Calculated properties

- tin monoxide (SnO) (#64): r²SCAN+D3(BJ) calculated E$_{g}$ 1.64 eV; vs experiment: SnO (P4/nmm): band gap = 0.7 eV
- EuAuZn2Ge (I4mm): PET-OMat-S (machine-learned potential) volume per atom 20.4 Å3/atom
- magnesium tin oxide (MgSn$_{5}$O$_{6}$) (#99), (001) biaxial strain, ε = +1%: HSE06@PBE calculated E$_{g}$ 1.08 eV
- ordered InP$_{0.25}$As$_{0.75}$ (#38): rSCAN calculated smallest direct gap 0.264 eV
- C$_{6}$H$_{16}$O$_{14}$ (#2), (001) biaxial strain, ε = -1.5%: rVV10 calculated smallest direct gap 5.100 eV
- FePd$_{4}$Ni$_{4}$ intermetallic (#12): r²SCAN total magnetic moment per atom 0.88 μ_B/atom
- indium ruthenium aluminum oxide (In$_{2}$RuAlO$_{6}$) (#148): rSCAN total magnetic moment per atom 0.10 μ_B/atom
- Ga$_{2}$BN$_{3}$ (#44), under 10 GPa: r²SCAN longest N–neighbour distance in the first coordination sphere 1.918 Å, volumetric strain -3.856 %
- Co5Mo3 (P4/mmm): LAK (remark: not the ground state; doubtful: it includes the strain energy of another functional's geometry) formation energy from the elements 0.24 eV/atom
- C$_{3}$H$_{6}$Cl$_{6}$Si$_{3}$ (#2), under 1 GPa: HSE06+D3(BJ) (remark: doubtful: the cell isn't fully relaxed; without LO-TO splitting) top zone-centre optical mode 3149 cm-1
- tungsten aluminum oxide (WAlO$_{4}$) (#65), (001) biaxial strain, ε = +0.75%: MACE-MPA-0 (machine-learned potential) (remark: doubtful: it relaxed to a cell whose proportions differ from the given one's by over 8%) volume per atom 10.7 Å3/atom; vs experiment: unstrained WAlO4 (C2/m): volume = 9.78 Å³/atom (diffraction)
- BaAgPb6 (P4/mmm): optB88-vdW average DOS within approximately ±0.2 eV of the Fermi level 0.401 states/eV per atom
- Sc$_{4}$RuNi$_{2}$Zn intermetallic (#166): LDA (remark: doubtful: it includes the strain energy of another functional's geometry) formation energy from the elements -0.49 eV/atom
- TiBr$_{2}$I$_{2}$ (#65): vdW-DF2 (remark: doubtful: the gap is so narrow that the bands may be inverted) hole eff. mass (directional harmonic avg.) 1.679 mₑ
- NiAs-type magnesium telluride (#194): r²SCAN calculated E$_{g}$ 1.36 eV; vs experiment: MgTe (phase not stated): band gap = 3.49 eV
- Co$_{2}$MnGa intermetallic (#123), P4/mmm-ordered, unlike-pair fraction 67%: PET-OMat-S (machine-learned potential) Hill-averaged shear modulus G$_{H}$ 87.18 GPa, Hill-averaged Young's modulus 224.9 GPa, maximum zone-centre vibrational frequency of the computational cell 291.4 cm-1, configurational energy (Fm$\bar{3}$m ordering taken as zero) 38.10 meV per atom, Voigt-Reuss-Hill Poisson ratio ν$_{VRH}$ 0.290, longitudinal sound speed in the polycrystalline material 5.851 km/s
- Co$_{2}$Pt$_{2}$Cu$_{3}$ intermetallic (#12): HSE average DOS within approximately ±0.2 eV of the Fermi level 0.283 states/eV per atom, spin polarization near the Fermi level -17.13 %, maximum local spin moment 2.458 Bohr magnetons
- α-cristobalite silica, applied [001]–[100] shear of +2.25%: sX-LDA calculated E$_{g}$ 7.07 eV; vs experiment: unstrained SiO2 (phase not stated): band gap = 9.0 eV (indirect)
- ordered Mg$_{0.5}$Cd$_{0.5}$GeP$_{1.5}$As$_{0.5}$ (#1): WC (remark: doubtful: it includes the strain energy of another functional's geometry) formation energy from the elements -0.18 eV/atom
- RuNi$_{3}$Al$_{4}$ intermetallic (#123): HSE (remark: without LO-TO splitting) top zone-centre optical mode 415 cm-1
- C$_{20}$H$_{14}$N$_{2}$ (#2), under 2 GPa: HSE06+D3 effective mass of electrons 2.46 mₑ
- SnSi$_{6}$CGe$_{6}$ (#160): r²SCAN average DOS within approximately ±0.4 eV of the Fermi level 0.095 states/eV per atom
- SrGaSiH (#156), (10$\bar{1}$0) biaxial strain, ε = -1.2%: MS2 effective mass of electrons 0.28 mₑ
- ordered Sn$_{1.5}$Si$_{1.5}$N$_{4}$ (#5), +1% [001] uniaxial strain: evGW0@r²SCAN calculated smallest direct gap 3.132 eV